Simulation summary

formula & space group & theory & result & lab value \\
\hline
rhombohedral PuLa$_{3}$Cs$_{4}$O$_{8}$ & No. 166 & r2SCAN & distance to the next valence band of its spin 0.11 eV; distance to the valence top of the other spin 2.87 eV & - \\
orthorhombic CuNa$_{2}$P & No. 63 & r2SCAN & mean Bader charge (Na) 0.81 e; mean Bader charge (Cu) -0.15 e; mean Bader charge (P) -1.47 e & - \\
monoclinic gallium(II) selenide (GaSe) & No. 12 & r2SCAN+rVV10 & bulk modulus 24 GPa & GaSe (P-6m2): bulk modulus 34 GPa (give or take 2, by compression) \\
rhombohedral Zn$_{2}$Ni$_{3}$Ti$_{2}$ & No. 166 & r2SCAN & unscreened plasma energy of free electrons 2.93 eV; least unscreened plasma energy over polarisations 2.80 eV; lowest plasmon 13.44 eV; sunlight absorbed by an opaque piece 45 %; daylight through a 10 nm film 25 %; width of hyperbolic range 0.00 eV & - \\
trigonal SnGaPd$_{4}$Ba$_{2}$ & No. 164 & r2SCAN & volume 25.0 Å³/atom & - \\
K4Pa3NpO12 & Im-3m & HSE06 & calculated band gap 3.21 eV & - \\
tetragonal CuCeOSe & No. 129 & r2SCAN shifted to the HSE06 gap & refractive index at long wavelengths 2.46; electronic permittivity 6.05; refractive index at 589 nm 2.59; birefringence at long wavelengths 0.079; birefringence at 589 nm 0.098; onset of direct absorption at 1 per μm 2.57 eV & - \\
Y5GaS4 & I4/m & r2SCAN & permittivity at 633 nm (ε1) -0.56; permittivity at 633 nm (ε2) 9.2 & - \\